According to BEEF-vdW, orthorhombic Mg3GaSn4 (Pmmm) has a cell volume per atom of 25 A^3/atom.
According to HSE06+D3, monoclinic W2TiS5Te (Cm) has a cell volume per atom of 20 A^3/atom.
According to DFT-r2SCAN, rhombohedral Cd3HgZn4Se8 (R3m) (at 6 GPa) has a cell volume per atom of 24 A^3/atom.
At the PET-OMat-S+D3(BJ) (machine-learned potential) level, triclinic C10H5Cl2NO2 (P-1) shows a cell volume per atom of 11 A^3/atom. Measurements on it find a volume of 11.82 Å³/atom (173 K, diffraction).
At the PET-OMAD-S (machine-learned potential) level, L12 Pt3Ag (Pm-3m) (+1% uniaxial strain along [110]) shows a cell volume per atom of 15 A^3/atom. In experiments on unstrained Pt3Ag (Pm-3m), the volume is 14.83 Å³/atom (diffraction).
According to SevenNet-l3i5 (machine-learned potential), MnGeN2 (R-3m) (remark: not the ground state) has a cell volume per atom of 11 A^3/atom.
According to rVV10, monoclinic Ge2H12Al2N2 (P21/c) has a cell volume per atom of 12 A^3/atom.
At the DFT-r2SCAN level, tetragonal Sr2CdPd4Sb3 (P-4m2) shows a cell volume per atom of 23 A^3/atom.
According to DFT-PBEsol, CaSnO3 (R-3) (-3% biaxial strain in the (0001) plane) has a cell volume per atom of 13 A^3/atom. As measured, unstrained CaSnO3 (R-3) has a volume of 13.29 Å³/atom (diffraction).
According to MACE-MPA-0 (machine-learned potential), orthorhombic Ta4IrCu3Al4 (Amm2) (at 10 GPa) has a cell volume per atom of 14 A^3/atom.
At the optB86b-vdW level, tetragonal Ta4RhSi (I422) shows a cell volume per atom of 17 A^3/atom.
According to DFT-r2SCAN, monoclinic SnGe4C (Cm) has a cell volume per atom of 20 A^3/atom.
At the vdW-DF-cx level, rhombohedral Tl3AsS3 (R3m) (-1.6% equibiaxial strain in (0001)) shows a cell volume per atom of 26 A^3/atom. Experiment gives unstrained Tl3AsS3 (R3m) a volume of 26.41 Å³/atom (diffraction).
According to r2SCAN+rVV10, orthorhombic Cu4Zn3 (Immm) (at 2.5 GPa) has a cell volume per atom of 12 A^3/atom.
According to PET-MAD-S 1.6 (machine-learned potential), cubic Ag9NTe3 (Pm-3m) has a cell volume per atom of 21 A^3/atom.
According to rev-vdW-DF2, tetradymite-type Sb2SeTe2 (R-3m) has a cell volume per atom of 31 A^3/atom. In the lab, it shows a volume of 30.32 Å³/atom (302 K, diffraction).